First-principles data

Ru2N (R-3m) (on the lattice of Mo2N) was studied in WC, where its average DOS within approximately ±0.2 eV of the Fermi level equals 1.411 states/eV per atom and its mean Fermi speed equals 3.086 10⁵ m/s.

cubic calcium hydride (Fm-3m) was studied in r2SCAN meta-GGA (remark: doubtful: it includes the strain energy of another functional's geometry), where its ΔE relative to Pnma equals 25.03 meV per atom.

tetragonal LuYAl₂O₆ (I-42m) was studied in DFT (PBE), where its hole effective mass (harmonic mean over directions) equals 1.038 mₑ.

hexagonal GeZrN₂ (P-6m2) was studied in PW91 (remark: without LO-TO splitting), where its highest-frequency Γ mode without LO–TO splitting equals 556 cm⁻¹.

trigonal Ni₃AgCuIn (P3m1) was studied in MACE-MPA-0 (machine-learned potential), where its elastic stiffness coefficient c11 equals 220.4 GPa, its elastic stiffness coefficient c12 equals 105.2 GPa, its elastic stiffness coefficient c13 equals 73.95 GPa, its elastic stiffness coefficient c33 equals 242.7 GPa and its elastic stiffness coefficient c44 equals 22.84 GPa.

monoclinic Ga₂Al₂AsSb₃ (Pm) was studied in r2SCAN+rVV10 (remark: doubtful: it includes the strain energy of another functional's geometry), where its formation energy equals -0.27 eV atom⁻¹.

In2Ge2O7 (Fd-3m) (-1% biaxial strain in the (110) plane) was studied in r2SCAN meta-GGA, where its mass per unit volume equals 7.077 g/cm^3, its average nearest-neighbor distance equals 1.934 Å, its shortest In–neighbor distance in the first coordination shell equals 2.096 Å, its maximum distance from In to its first-shell neighbors equals 2.107 Å and its strain perpendicular to the (110) plane equals 0.983 %.

Measurements on unstrained Au5Sn (R32) find a volume of 17.88 Å³/atom (diffraction). Within PET-OMat-S (machine-learned potential), zeta′-Au₅Sn (+1.5% biaxial strain in the (0001) plane) is found to have an average volume per atom of 19.1 Å³ per atom.